{"formula": "Zn₃Se₂Te", "sg": "No. 119", "case": "+3% uniaxial strain along [100]", "xc": "LAK", "volume [Å³/atom]": 26}
{"formula": "YI₃", "sg": "No. 176", "xc": "HSE06", "remark": "doubtful: it relaxed to a cell whose proportions differ from the given one's by over 8%", "volume [Å³/atom]": 52, "experiment": "YI3 (R-3): volume 42.23 Å³/atom (293 K, diffraction)"}
{"formula": "NiPtRu₂Si₄", "sg": "No. 38", "xc": "r2SCAN", "volume [Å³/atom]": 13}
{"formula": "stannite ZnCu₂GeS₄", "case": "+3% uniaxial strain along [001]", "xc": "HSE06", "volume [Å³/atom]": 19}
{"formula": "Pd₇Rh", "sg": "No. 225", "xc": "SG4", "volume [Å³/atom]": 14}
{"formula": "Ag₄KRbCs₆P₄", "sg": "No. 8", "xc": "PBEsol", "volume [Å³/atom]": 32}
{"formula": "Al₄Pt₂Ti", "sg": "No. 166", "xc": "MACE-MPA-0 (machine-learned potential)", "volume [Å³/atom]": 16}
{"formula": "chalcopyrite AlAgS₂", "case": "at 3 GPa", "xc": "OFR2", "volume [Å³/atom]": 20, "experiment": "AlAgS2 (I-42d) at ambient pressure: volume 20.80 Å³/atom (diffraction)"}
{"formula": "BaLi2O2", "sg": "I41/amd", "xc": "PBEsol", "volume [Å³/atom]": 16}
{"formula": "Ga₂Au₂Pd₃", "sg": "No. 12", "case": "-2% uniaxial strain along [001]", "xc": "HSE06", "remark": "doubtful: the cells may differ in a second way, such as a distortion that only some of them made, so their differences needn't come from the stated change", "volume [Å³/atom]": 16}
{"formula": "C40 VSi₂", "sg": "No. 180", "case": "+0.5% biaxial strain in the (11-20) plane", "xc": "r2SCAN", "volume [Å³/atom]": 13, "experiment": "unstrained VSi2 (P6422): volume 12.82 Å³/atom (diffraction)"}
{"formula": "CuAl5", "sg": "P-3m1", "xc": "WC", "volume [Å³/atom]": 15}
{"formula": "InAg₂", "sg": "No. 12", "xc": "PBEsol", "volume [Å³/atom]": 18}
{"formula": "LaMg₂Lu", "sg": "No. 225", "xc": "PBEsol", "volume [Å³/atom]": 27}
{"formula": "Ga₄As₃F₃", "sg": "No. 8", "xc": "WC", "volume [Å³/atom]": 19}
{"formula": "ordered Sn₀.₅Ge₀.₅", "sg": "No. 12", "case": "+1.6% biaxial strain in the (001) plane", "xc": "GFN1-xTB (tight binding)", "volume [Å³/atom]": 29}
{"formula": "Hf6SnBi2", "sg": "P-62m", "case": "P-62m order with 50% unlike pairs", "xc": "r2SCAN", "volume [Å³/atom]": 23}
{"formula": "ordered Cd₀.₂₅Hg₀.₇₅Te", "sg": "No. 31", "xc": "r2SCAN", "volume [Å³/atom]": 36}
{"formula": "Sc₄Sb₂BiP", "sg": "No. 164", "xc": "r²SCAN+SOC", "volume [Å³/atom]": 24}
{"formula": "ZrLiCsF₆", "sg": "No. 149", "case": "+1.5% biaxial strain in the (0001) plane", "xc": "PET-MAD-S 1.6 (machine-learned potential)", "volume [Å³/atom]": 19}
{"formula": "Ag5PdAl9", "sg": "R3", "case": "+1.2% biaxial strain in the (10-10) plane", "xc": "PBEsol", "volume [Å³/atom]": 17}
{"formula": "Cu₄KRbCl₄I₂", "sg": "No. 6", "case": "+3% biaxial strain in the (100) plane", "xc": "HSE06", "volume [Å³/atom]": 29}
{"formula": "Cu2Ga2S5", "sg": "P63/mmc", "xc": "r²SCAN+rVV10", "volume [Å³/atom]": 18}
{"formula": "ScZr4TiPb4", "sg": "P4/m", "xc": "r2SCAN", "volume [Å³/atom]": 24}